Simulation summary

When Sr2AuGa3 (P-6m2) is calculated with PBEsol (remark: without LO-TO splitting), the highest Γ-point phonon frequency is 199 1/cm. We ran PBEsol on Al1 Mn1 (Pm-3m, #221) (-0.8% (110) biaxial strain) (remark: without LO-TO splitting) and found that its highest Γ-point phonon frequency is 363 1/cm. When Al1 As3 Ga3 P1 (Pmm2, #25) (+3% (001) biaxial strain) is calculated with PBEsol (remark: without LO-TO splitting), the highest Γ-point phonon frequency is 396 1/cm. We ran SOGGA on As3 Cd2 N1 Sn2 (C2, #5) (remark: without LO-TO splitting) and found that its highest Γ-point phonon frequency is 537 1/cm. We ran r2SCAN on Ge1 Rh4 Si1 Ti2 (Cmmm, #65) (remark: without LO-TO splitting) and found that its highest Γ-point phonon frequency is 361 1/cm. We ran optB88-vdW on Sc2PN (P4/mmm) (at 4.5 GPa) (remark: without LO-TO splitting) and found that its highest Γ-point phonon frequency is 467 1/cm. We ran HSE06 on MgCd3S3Se (P3m1) (at 2 GPa) (remark: without LO-TO splitting) and found that its highest Γ-point phonon frequency is 334 1/cm. When Sc2O2S (P-3m1) is calculated with PET-OMat-S+D3(BJ) (machine-learned potential) (remark: without LO-TO splitting), the highest Γ-point phonon frequency is 499 1/cm. When Ba2 O6 Os1 (P-3m1, #164) is calculated with PBEsol (remark: without LO-TO splitting), the highest Γ-point phonon frequency is 794 1/cm. We ran PET-MAD-S 1.6 (machine-learned potential) on Bi2 Ga3 In2 N3 (R3m, #160) (remark: without LO-TO splitting) and found that its highest Γ-point phonon frequency is 691 1/cm. When Mg1 O4 W1 (I41/a, #88) is calculated with PET-MAD-S 1.6 (machine-learned potential) (remark: without LO-TO splitting), the highest Γ-point phonon frequency is 922 1/cm. Experimentally, Mg1 O4 W1 (wolframite, P2/c) has a highest zone-centre phonon of 916.8 cm⁻¹ (highest Raman-active mode (Ag); infrared modes not listed, Raman spectroscopy). We ran PET-MAD-S 1.6 (machine-learned potential) on wurtzite InP (uniaxially strained by +0.75% along [1-100]) (remark: without LO-TO splitting) and found that its highest Γ-point phonon frequency is 320 1/cm. Measurements on unstrained InP (zinc blende, F-43m) find a highest zone-centre phonon of 305 cm⁻¹ (single crystal, 300 K, Raman scattering).